DFT results

tetragonal Cs2CuAlCl6 (space group I-42m) by r2SCAN+rVV10 → volume per atom 34.7 Å3/atom
orthorhombic zinc thioindate (ZnIn2S4) (space group Pbam) by GGA-PBE → volume per atom 22.8 Å3/atom [measured: ZnIn2S4 (R3m): volume 22.65 Å³/atom (diffraction)]
trigonal LiCrF4 (space group P3) by r2SCAN meta-GGA → volume per atom 10.4 Å3/atom
CoSbO4 (space group I41md) by HSE06 hybrid DFT → volume per atom 10.1 Å3/atom
orthorhombic Rb2TeS2 (space group Imm2) by r2SCAN+rVV10 → volume per atom 31.4 Å3/atom
monoclinic LiTlO2 (space group P2/m) by r2SCAN meta-GGA → volume per atom 13.1 Å3/atom
trigonal RbTlSeO3 (space group P-3) by r2SCAN meta-GGA → volume per atom 21.1 Å3/atom
tetragonal ordered SrHf0.5Zr0.5O3 (space group I4/m) by r2SCAN meta-GGA → volume per atom 13.8 Å3/atom
KNiO2 (space group I-42d) by r2SCAN+U → volume per atom 14.8 Å3/atom
monoclinic iron(II) hydroxychloride (Fe2(OH)3Cl) (space group Pm) by r2SCAN+rVV10 → volume per atom 10.8 Å3/atom [measured: Fe2(OH)3Cl (Pnma): volume 11.50 Å³/atom (293 K, diffraction)]
Sr2Co2GaC (space group Immm) by r2SCAN meta-GGA → volume per atom 20.0 Å3/atom
trigonal CaMn2P2 (space group P-3m1) by r2SCAN+rVV10 → volume per atom 19.3 Å3/atom
orthorhombic Ga2HfO5 (space group Cmcm) by r2SCAN meta-GGA → volume per atom 12.0 Å3/atom
orthorhombic Ag2BaSnSe4 (space group I222) by r2SCAN meta-GGA → volume per atom 28.6 Å3/atom [measured: volume 27.81 Å³/atom (298 K, diffraction)]
rhombohedral InSbF6 (space group R-3) by r2SCAN+rVV10 → volume per atom 15.3 Å3/atom
trigonal Mo2Al3 (space group P-3m1) by r2SCAN meta-GGA → volume per atom 17.8 Å3/atom
orthorhombic MoHCl2 (space group Cmcm) by r2SCAN+U+rVV10 → volume per atom 20.9 Å3/atom
cubic CsRbSe (space group F-43m) by r2SCAN+rVV10 → volume per atom 45.7 Å3/atom
tetragonal Mn(CN)2 (space group P4_2nm) by r2SCAN meta-GGA → volume per atom 22.5 Å3/atom
monoclinic Ca2La2Cu4O9 (space group C2/m) by r2SCAN+rVV10 → volume per atom 12.8 Å3/atom
NiVReO7 (space group R3) by r2SCAN+U → volume per atom 17.4 Å3/atom
rhombohedral Pd3AuSn2Sb6 (space group R-3) by r2SCAN meta-GGA → volume per atom 23.7 Å3/atom
orthorhombic strontium nickelate (SrNiO3) (space group Pnma) by r2SCAN meta-GGA → volume per atom 12.0 Å3/atom
tetragonal AgUF6 (space group P4_2/mcm) by HSE06 hybrid DFT → volume per atom 15.8 Å3/atom